First-principles data

Calculations on Ge2 Ni1 Pt1 in No. 26 with GGA-PBE yield a cell length a of 3.607 angstrom, a lattice parameter b of 6.075 angstrom, a unit-cell edge length c of 5.587 angstrom, a theoretical density of 10.82 g cm⁻³, a mean nearest-neighbor separation of 2.426 angstrom and a shortest bond length from Ni to its first coordination sphere of 2.411 angstrom.
Calculations on B1 In1 Sb2 in No. 160 with r2SCAN meta-GGA yield a cell length a of 4.144 angstrom, a unit-cell edge length c of 21.20 angstrom, a theoretical density of 5.831 g cm⁻³, a mean nearest-neighbor separation of 2.441 angstrom, a shortest bond length from In to its first coordination sphere of 2.722 angstrom and a largest In–ligand distance in the first coordination shell of 2.811 angstrom.
In experiments on unstrained Sn1 Ti2 (Ni2In type, P63/mmc), a = 4.653, c = 5.7 Å. Calculations on Sn1 Ti2 in No. 194 ((0001) in-plane biaxial strain of +1%) with GGA-PBEsol yield a cell length a of 4.738 angstrom, a unit-cell edge length c of 5.548 angstrom, a theoretical density of 6.603 g cm⁻³, a mean nearest-neighbor separation of 2.748 angstrom, a shortest bond length from Ti to its first coordination sphere of 2.736 angstrom and a largest Ti–ligand distance in the first coordination shell of 3.067 angstrom.
With rev-vdW-DF2, we obtain for Ge1 O6 Pb1 Ti2 in No. 99 a cell length a of 3.807 angstrom, a unit-cell edge length c of 8.987 angstrom, a theoretical density of 6.013 g cm⁻³ and a mean nearest-neighbor separation of 1.956 angstrom.
As measured, WP2 (C2/m) has a = 8.49, b = 3.162, c = 7.456 Å (alpha, monoclinic OsGe2-type, single crystal, single-crystal X-ray diffraction, on the paper's own axes) and a density of 9.3 g/cm³ (α). Calculations on α-tungsten diphosphide with GGA-PBE yield a cell length a of 8.526 angstrom, a lattice parameter b of 3.190 angstrom, a unit-cell edge length c of 7.508 angstrom, a theoretical density of 9.162 g cm⁻³, a mean nearest-neighbor separation of 2.396 angstrom and a β angle of the conventional unit cell of 119.2 °.
With GGA-PBE, we obtain for Ag1 Co5 Cu2 in No. 6 ((100) in-plane biaxial strain of -0.8%) a cell length a of 5.146 angstrom, a lattice parameter b of 4.118 angstrom, a unit-cell edge length c of 5.159 angstrom, a theoretical density of 9.185 g cm⁻³, a mean nearest-neighbor separation of 2.473 angstrom and a shortest bond length from Ag to its first coordination sphere of 2.556 angstrom.
Calculations on Rb3Mn2F9 in P63/mmc with PBE+U yield a cell length a of 6.136 angstrom and a unit-cell edge length c of 15.15 angstrom.
With PBE+U, we obtain for Al1 Co1 F6 Li1 in No. 163 a cell length a of 4.956 angstrom and a unit-cell edge length c of 8.880 angstrom.
With rev-vdW-DF2, we obtain for Mo2 Se7 Te1 W2 in No. 6 ((100) in-plane biaxial strain of +1.5%) a cell length a of 6.833 angstrom, a lattice parameter b of 3.384 angstrom, a unit-cell edge length c of 11.72 angstrom, a theoretical density of 7.922 g cm⁻³, a mean nearest-neighbor separation of 2.565 angstrom and a shortest bond length from Te to its first coordination sphere of 2.720 angstrom.
Calculations on Cd1 S2 Zn1 in No. 8 (-0.5% strain applied along the [001] axis) with GGA-PBEsol yield a cell length a of 13.09 angstrom, a lattice parameter b of 3.934 angstrom, a unit-cell edge length c of 6.845 angstrom, a theoretical density of 4.627 g cm⁻³, a mean nearest-neighbor separation of 2.368 angstrom and a shortest bond length from S to its first coordination sphere of 2.312 angstrom.
Calculations on Ba1 Ni2 Sb2 Ti1 in No. 160 with GGA-PBEsol yield a cell length a of 4.260 angstrom, a unit-cell edge length c of 25.15 angstrom, a theoretical density of 6.883 g cm⁻³, a mean nearest-neighbor separation of 2.551 angstrom, a shortest bond length from Ni to its first coordination sphere of 2.255 angstrom and a largest Ni–ligand distance in the first coordination shell of 2.606 angstrom.
Calculations on Ag1 As1 Au1 K4 Sb1 in No. 8 ((001) in-plane biaxial strain of +1.5%) with GGA-PBEsol yield a cell length a of 7.998 angstrom, a lattice parameter b of 10.34 angstrom, a unit-cell edge length c of 6.086 angstrom, a theoretical density of 4.341 g cm⁻³, a mean nearest-neighbor separation of 3.007 angstrom and a shortest bond length from Ag to its first coordination sphere of 2.530 angstrom.
Calculations on Bi1 Li2 O6 V1 in No. 146 ((0001) in-plane biaxial strain of +1%) with GGA-PBEsol yield a cell length a of 5.261 angstrom, a unit-cell edge length c of 14.02 angstrom, a theoretical density of 5.482 g cm⁻³, a mean nearest-neighbor separation of 1.932 angstrom, a shortest bond length from Bi to its first coordination sphere of 2.065 angstrom and a largest Bi–ligand distance in the first coordination shell of 2.225 angstrom.
Calculations on O6 Pb2 Sc1 Ta1 in No. 38 with GGA-PBE yield a cell length a of 8.177 angstrom, a lattice parameter b of 5.840 angstrom, a unit-cell edge length c of 5.937 angstrom, a theoretical density of 8.626 g cm⁻³ and a mean nearest-neighbor separation of 2.055 angstrom.
Calculations on Ge1 S1 Se1 Sn1 in No. 26 ((001) in-plane biaxial strain of +2%) with rev-vdW-DF2 yield a cell length a of 3.993 angstrom, a lattice parameter b of 4.584 angstrom, a unit-cell edge length c of 10.87 angstrom, a theoretical density of 5.049 g cm⁻³, a mean nearest-neighbor separation of 2.580 angstrom and a shortest bond length from Ge to its first coordination sphere of 2.526 angstrom.
Calculations on Co2 Fe1 Mn1 Ni4 in No. 25 with GGA-PBEsol yield a cell length a of 3.477 angstrom, a lattice parameter b of 3.491 angstrom, a unit-cell edge length c of 6.991 angstrom, a theoretical density of 9.068 g cm⁻³ and a mean nearest-neighbor separation of 2.451 angstrom.
With PBE+D3(BJ), we obtain for Bi5 Sb1 Te6 in No. 156 ((0001) in-plane biaxial strain of +1.5%) a cell length a of 4.467 angstrom, a unit-cell edge length c of 23.36 angstrom, a theoretical density of 7.948 g cm⁻³, a mean nearest-neighbor separation of 3.099 angstrom, a shortest bond length from Bi to its first coordination sphere of 3.073 angstrom and a largest Bi–ligand distance in the first coordination shell of 3.262 angstrom.
With GGA-PBE, we obtain for lanthanum lutetium oxide in No. 156 a cell length a of 3.786 angstrom, a unit-cell edge length c of 17.96 angstrom, a theoretical density of 8.084 g cm⁻³ and a mean nearest-neighbor separation of 2.331 angstrom.
With GGA-PBEsol, we obtain for O2 Se1 Sn1 Ti1 in No. 25 (pressure: 20 GPa) a cell length a of 3.823 angstrom, a lattice parameter b of 4.696 angstrom, a unit-cell edge length c of 3.827 angstrom, a theoretical density of 6.707 g cm⁻³, a mean nearest-neighbor separation of 2.130 angstrom and a shortest bond length from Se to its first coordination sphere of 2.427 angstrom.
With GGA-PBE, we obtain for Al5 Co2 Rh3 in No. 12 a cell length a of 12.50 angstrom, a lattice parameter b of 4.168 angstrom, a unit-cell edge length c of 5.117 angstrom, a theoretical density of 7.272 g cm⁻³, a mean nearest-neighbor separation of 2.513 angstrom and a β angle of the conventional unit cell of 105.9 °.
With r2SCAN meta-GGA, we obtain for Si6 Ta1 Ti1 V1 in No. 3 (+1% strain applied along the [010] axis) a cell length a of 4.655 angstrom, a lattice parameter b of 6.544 angstrom, a unit-cell edge length c of 4.681 angstrom, a theoretical density of 6.009 g cm⁻³, a mean nearest-neighbor separation of 2.532 angstrom and a shortest bond length from Ta to its first coordination sphere of 2.603 angstrom.
Calculations on SnGeSc4Te8 in C222 (+3% biaxial strain in the (001) plane) with GGA-PBE yield a cell length a of 8.698 angstrom, a lattice parameter b of 12.23 angstrom, a unit-cell edge length c of 8.274 angstrom, a theoretical density of 5.254 g cm⁻³, a mean nearest-neighbor separation of 2.940 angstrom and a shortest bond length from Ge to its first coordination sphere of 2.923 angstrom.
With GGA-PBEsol, we obtain for Ge3 N8 Si2 Zr1 in No. 5 ((001) in-plane biaxial strain of +1.5%) a cell length a of 9.810 angstrom, a lattice parameter b of 6.787 angstrom, a unit-cell edge length c of 6.628 angstrom, a theoretical density of 4.945 g cm⁻³, a mean nearest-neighbor separation of 1.791 angstrom and a shortest bond length from Zr to its first coordination sphere of 2.024 angstrom.
When BaH2Cu3V2O10 (C2/m) is measured, a = 10.273, b = 5.907, c = 7.721 Å (powder X-ray diffraction, on the paper's own axes). When unstrained BaH2Cu3V2O10 (vesignieite) is measured, the density is 4.682 g/cm³ (single crystal, calculated specific gravity, X-ray cell). With GGA-PBEsol, we obtain for vesignieite BaH₂Cu₃V₂O₁₀ in No. 12 ((010) in-plane biaxial strain of -1%) a cell length a of 10.08 angstrom, a lattice parameter b of 6.058 angstrom, a unit-cell edge length c of 7.711 angstrom, a theoretical density of 4.772 g cm⁻³, a mean nearest-neighbor separation of 1.621 angstrom and a shortest bond length from Cu to its first coordination sphere of 1.868 angstrom.
Measurements on FeF2 (P42/mnm) find a = 4.69, c = 3.309 Å (tetragonal). With GGA-PBEsol, we obtain for ferrous fluoride in No. 136 (remark: doubtful) a cell length a of 5.007 angstrom.
When RuAl (Pm-3m) is measured, a = 2.992 Å (diffraction) and the density is 7.87 g/cm³ (CsCl type (B2), theoretical density). With r2SCAN meta-GGA, we obtain for B2 RuAl in Pm-3m a cell length a of 2.982 angstrom, a theoretical density of 8.019 g cm⁻³, a mean nearest-neighbor separation of 2.583 angstrom, a shortest bond length from Ru to its first coordination sphere of 2.583 angstrom and a largest Ru–ligand distance in the first coordination shell of 2.583 angstrom.
With GGA-PBE, we obtain for GeSiCSn in P3m1 a cell length a of 3.107 angstrom, a unit-cell edge length c of 16.78 angstrom, a theoretical density of 5.480 g cm⁻³ and a mean nearest-neighbor separation of 2.281 angstrom.
Calculations on Ir1 Pt3 Si4 in No. 8 (-0.5% strain applied along the [001] axis) with r2SCAN meta-GGA yield a cell length a of 11.04 angstrom, a lattice parameter b of 7.198 angstrom, a unit-cell edge length c of 5.959 angstrom, a theoretical density of 12.48 g cm⁻³, a mean nearest-neighbor separation of 2.407 angstrom and a shortest bond length from Pt to its first coordination sphere of 2.409 angstrom.
Calculations on Bi2 Sb2 Se1 Te5 in No. 6 with GGA-PBE yield a cell length a of 7.528 angstrom, a lattice parameter b of 4.346 angstrom, a unit-cell edge length c of 10.90 angstrom, a theoretical density of 6.589 g cm⁻³, a mean nearest-neighbor separation of 3.022 angstrom and a β angle of the conventional unit cell of 103.1 °.
Calculations on Cr1 Gd1 Ge3 in No. 194 with PBE+U yield a cell length a of 6.119 angstrom and a unit-cell edge length c of 5.681 angstrom.
Calculations on PtAu3Bi2Sn2 in P3m1 (at 2 GPa) with GGA-PBE yield a cell length a of 4.425 angstrom, a unit-cell edge length c of 11.32 angstrom, a theoretical density of 12.47 g cm⁻³, a mean nearest-neighbor separation of 2.824 angstrom, a shortest bond length from Bi to its first coordination sphere of 2.870 angstrom and a largest Bi–ligand distance in the first coordination shell of 2.991 angstrom.
When Ca6MnN5 (P63/mcm) is measured, a = 6.227, c = 12.312 Å (powder X-ray diffraction). Calculations on Ca6MnN5 in P63/mcm (spins ferromagnetic) with GGA-PBEsol yield a cell length a of 6.155 angstrom, a unit-cell edge length c of 12.20 angstrom, a theoretical density of 3.033 g cm⁻³ and a mean nearest-neighbor separation of 2.176 angstrom.